Sm2MgSe4 [Fd-3m] by DFT (r2SCAN) -> volume 29.4 Å³ per atom
La2B4O9 [P-1] by r²SCAN+rVV10 -> largest acousto-optic figure of merit for longitudinal sound 0.44 10⁻¹⁵ s³/kg, largest Brillouin figure n⁷p²/ρv 47.0 10⁻⁹ m² s/kg, change of the mean refractive index with pressure 1.67 10⁻³ per GPa, largest stress-optic coefficient 3.21 per TPa
Cu3GeSe4 [I-42m] by DFT (r2SCAN) -> resistivity at 300 K 29.9 μΩ cm
Pr3Ni4Ge4 [Immm] by DFT (r2SCAN) -> volume 18.8 Å³ per atom
Ca5P8 [C2/m] by Boltzmann equation in r²SCAN -> share of the lattice thermal conductivity that is tunnelling between modes at 300 K by the Boltzmann equation in r2SCAN 5.00 %, ratio of the best direction's lattice thermal conductivity to the worst's at 300 K by the Boltzmann equation in r2SCAN 1.28, lattice thermal conductivity in its worst direction at 300 K by the Boltzmann equation in r2SCAN 4.59 W/(m K), mean width of the phonons, as a share of their frequency, at 300 K by the Boltzmann equation in r2SCAN 1.20 %, mean lattice thermal conductivity at 300 K by the Boltzmann equation in r2SCAN 5.03 W/(m K), mean lattice thermal conductivity in r2SCAN at 300 K in grains of 50 nm 3 W/(m K)
Lu2Co12P7 [P-6] by r²SCAN+DMFT at 600 K with a fixed double counting -> resistivity's change with a tenth of the assumed scattering rate 44 %, paramagnet's electronic thermal conductivity at 600 K by DMFT 6.0 W/(m K)
CaCdSi2P4 [I-4] by r²SCANh -> volume 21.8 Å³ per atom
Cs4ZnP2 [R-3m] by strained cells' stresses (r²SCAN+U) -> longitudinal modulus, as AMSET was given it 23 GPa
beta-gallium(III) selenide [Cc] by ensemble Monte Carlo (on r²SCAN's valleys corrected by HSE06) -> fall of the electrons' velocity between the field of its maximum and twice that field 15 %, maximum drift velocity of electrons 1.24 10⁷ cm/s, field at which electrons reach 90% of their maximum velocity 23 kV/cm, electron mobility along the field by Monte Carlo 580 cm²/(V s), mean energy of electrons at 100 kV/cm 0.447 eV, mean velocity of electrons over their first 50 nm at 100 kV/cm 2.31 10⁷ cm/s
RaNiS2 [Cmcm] by r²SCAN+U -> volume 25.5 Å³ per atom
Ti3Sb [I4/mcm] by DFT (r2SCAN) -> volume 18.2 Å³ per atom [measured: Ti3Sb (Pm-3n): volume 17.76 Å³/atom (diffraction)]
MgBeSi2P4 [I-4] by DFT (r2SCAN) -> lattice thermal conductivity along a at 300 K by the Boltzmann equation in r2SCAN 35.92 W/(m K), lattice thermal conductivity along b at 300 K by the Boltzmann equation in r2SCAN 35.92 W/(m K), lattice thermal conductivity along c at 300 K by the Boltzmann equation in r2SCAN 37.24 W/(m K), free path beyond which half of the heat is carried at 300 K by the Boltzmann equation in r2SCAN 204.4 nm, mean lattice thermal conductivity with one isotope of each element at 300 K by the Boltzmann equation in r2SCAN 37.36 W/(m K), share of the heat-carrying phonons' scattering that is by four-phonon collisions at 300 K by the Boltzmann equation in r2SCAN 6.0 %
zircon gadolinium vanadate by r²SCAN+U -> density 5.48 g/cm³, energy above competing phases -205 meV/atom [measured: density 5.47 g/cm³ (single crystal)]
Pr3RuCl3 [Pnma] by r²SCAN+rVV10 (remark: 4f moments left out; the magnetic order is undecided) -> net magnetic moment 0.06 μB per atom
SrCa3Hf4O12 [Pm] by DFT (r2SCAN) -> bulk modulus 169 GPa
Fe6Si2B [P-62m], (11-20) surface plane by DFT (r2SCAN) -> surface energy 2.37 J/m²
Ti3NbC4 [R-3m] by DFT (r2SCAN) -> net magnetic moment 0.00 μB per atom
MgRh6P4 [P-6m2], (20-21) surface plane by DFT (r2SCAN) -> surface energy 1.37 J/m²
La4Pb2O [I4/mmm] by DFT (r2SCAN) -> mean ε2 of the transitions between bands from 800 to 2500 nm 20.4, mean absorption of a small sphere in water from 700 to 1350 nm 6.4 μm² per μm³, mean absorption of a small sphere in water from 400 to 700 nm 16.1 μm² per μm³
VTe2 [P-6m2] by r²SCAN+rVV10 (remark: the magnetic order is undecided) -> net magnetic moment 0.00 μB per atom
corundum-type Mg4Ta2O9 by DD-r²SCANH with spin-orbit coupling -> calculated band gap 7.28 eV
ilmenite-type zinc metatitanate [R-3] by DFT (r2SCAN) -> lattice thermal conductivity along a at 300 K by the Boltzmann equation in r2SCAN 6.45 W/(m K), lattice thermal conductivity along b at 300 K by the Boltzmann equation in r2SCAN 6.45 W/(m K), lattice thermal conductivity along c at 300 K by the Boltzmann equation in r2SCAN 5.37 W/(m K), free path beyond which half of the heat is carried at 300 K by the Boltzmann equation in r2SCAN 34.0 nm, mean lattice thermal conductivity with one isotope of each element at 300 K by the Boltzmann equation in r2SCAN 6.14 W/(m K), share of the heat-carrying phonons' scattering that is by four-phonon collisions at 300 K by the Boltzmann equation in r2SCAN 13.1 %
NaB6 [Pm-3m], wavelength: 1240, thickness: 10 by DFT (r2SCAN) -> least plasma energy over polarisations 4.98 eV, ratio of the second-greatest to the greatest of the three principal plasma energies 1, width of the clear window above the lowest plasmon 1.38 eV, reflectance at 1240 nm 93 %, plasmonic quality −ε1/ε2 at 1240 nm 5.63, lightness L* 68
Mg3Rh4B2 [P2/m] by DFT (r2SCAN) -> shear modulus 66 GPa, Young's modulus 172 GPa